CoNbO4 (C2/m): calculated and measured properties

Volume: measured: 11.76 Å³/atom (diffraction) | calculated: r2SCAN 11.72 Å³/atom; PBE 12.02 Å³/atom; PBEsol 11.62 Å³/atom; r2SCAN+rVV10 11.63 Å³/atom; PBE+U 12.2 Å³/atom; r2SCAN+U 11.76 Å³/atom; PET-OMAD-S (machine-learned potential) 11.61 Å³/atom; PET-MAD-S 1.6 (machine-learned potential) 11.74 Å³/atom; BEEF-vdW 12.19 Å³/atom